monazite-type BiAsO4 | hybrid DFT (HSE06) | calculated minimum direct band gap: 4.97 eV | calculated density: 7.04 g/cc | energy relative to the most stable decomposition products: 10 meV/atom [experiment: density 7.14 g/cm³ (monoclinic, 298 K)]
Y3CoO6 in R-3 | hybrid DFT (HSE06) | calculated minimum direct band gap: 4.51 eV
SrC2O2N2 in Cc | hybrid DFT (HSE06) | calculated minimum direct band gap: 5.49 eV | calculated electronic band gap E_g with SOC included: 5.45 eV
InSbTe3 in R3m | hybrid DFT (HSE06) | calculated minimum direct band gap: 0.87 eV
cubic BAs in F-43m | hybrid DFT (HSE06) | calculated minimum direct band gap: 4.11 eV | calculated electronic band gap E_g with SOC included: 1.76 eV [experiment: smallest direct gap 4.12 eV (zinc blende, 300 K, spectroscopic ellipsometry), band gap 1.82 eV (zincblende)]
Ca3ZnS4 in P-43m | hybrid DFT (HSE06) | calculated minimum direct band gap: 3.63 eV
AlGeTe3 in R-3 | hybrid DFT (HSE06) | calculated minimum direct band gap: 1.83 eV
Nd3PS3 in R3c, spin polarization neglected | DFT (r2SCAN) (remark: 4f levels left out) | calculated minimum direct band gap: 1.17 eV
MgBeSi2P4 in I-4 | hybrid DFT (HSE06) | calculated minimum direct band gap: 1.96 eV | calculated density: 2.37 g/cc | energy relative to the most stable decomposition products: 55 meV/atom
TlPbCuAs2S5 in P-1 | hybrid DFT (HSE06) | calculated minimum direct band gap: 2.22 eV
BaLaSmCuO5 in Cmmm | hybrid DFT (HSE06) (remark: 4f levels left out) | calculated minimum direct band gap: 3.80 eV
Ba2InTaO6 in Fm-3m | hybrid DFT (HSE06) | calculated minimum direct band gap: 5.93 eV
Nb3Se5Br7 in P21/m | hybrid DFT (HSE06) | calculated minimum direct band gap: 1.97 eV
HfTiSe4 in P2/m | r2SCAN+rVV10 | calculated minimum direct band gap: 0.20 eV
SrSeO4 in Pbcn | hybrid DFT (HSE06) | calculated minimum direct band gap: 4.19 eV
4H-SnSe2 | HSE06+D3 | calculated minimum direct band gap: 1.29 eV | calculated density: 6.21 g/cc | energy relative to the most stable decomposition products: -63 meV/atom [experiment: SnSe2 (CdI2 type, P-3m1): smallest direct gap 1.97 eV (single crystal, 77 K, allowed direct transitions, optical absorption edge); SnSe2 (trigonal, P-3m1): density 6.01 g/cm³]
BaMgF4 in Cmc21 | hybrid DFT (HSE06) | calculated minimum direct band gap: 9.33 eV [experiment: optical gap 9.5 eV (absorption onset from transmission and excitation spectra)]
Cu2SiS3 in Cmc21 | B3LYP | calculated minimum direct band gap: 2.92 eV | calculated density: 3.70 g/cc | energy relative to the most stable decomposition products: -17 meV/atom [experiment: density 3.81 g/cm³ (high-temperature form); Cu2SiS3 (Cc): band gap 2.56 eV (powder)]
AlAsO3 in R-3 | hybrid DFT (HSE06) | calculated minimum direct band gap: 5.70 eV
Sr7SiN6 in Pbcn | hybrid DFT (HSE06) | calculated minimum direct band gap: 2.20 eV
Cu2Ga2Se3S in C2 | hybrid DFT (HSE06) | calculated minimum direct band gap: 1.55 eV | calculated density: 5.22 g/cc | energy relative to the most stable decomposition products: 5 meV/atom [experiment: CuGaS0.5Se1.5 (alloy, I-42d): band gap 1.87 eV (experimental value quoted from Samanta)]
Ag2HgGeTe3S in Cm | hybrid DFT (HSE06) | calculated minimum direct band gap: 0.75 eV | calculated electronic band gap E_g with SOC included: 0.60 eV
K3GaO3 in C2/m | hybrid DFT (HSE06) | calculated minimum direct band gap: 4.33 eV
KNaNb2O6 in Pm | DFT (r2SCAN) | calculated minimum direct band gap: 2.81 eV
olivine-type Cd2GeO4 in Pnma | hybrid DFT (HSE06) | calculated minimum direct band gap: 2.84 eV
MgGa2SiN4 in I-42m | hybrid DFT (HSE06) | calculated minimum direct band gap: 4.37 eV
cristobalite-type PON in I212121 | hybrid DFT (HSE06) | calculated minimum direct band gap: 7.22 eV | calculated density: 2.67 g/cc | energy relative to the most stable decomposition products: -55 meV/atom
MgNb2O6 in Pnma | hybrid DFT (HSE06) | calculated minimum direct band gap: 4.62 eV | calculated density: 4.92 g/cc | energy relative to the most stable decomposition products: 87 meV/atom [experiment: MgNb2O6 (Pbcn): optical gap 4.2 eV (single crystal, 15 K, optical absorption edge); MgNb2O6 (columbite, Pbcn): density 5.04 g/cm³]
Zn3V2O8 in Cmce | hybrid DFT (HSE06) | calculated minimum direct band gap: 4.41 eV [experiment: band gap 2.96 eV (powder, UV-vis absorption edge with integrating sphere)]
CdBeS2 in I-42d | hybrid DFT (HSE06) | calculated minimum direct band gap: 3.56 eV
α-FeF3 | r2SCAN+U | calculated minimum direct band gap: 4.15 eV
half-Heusler TiPdSn in F-43m | hybrid DFT (HSE06) | calculated minimum direct band gap: 1.65 eV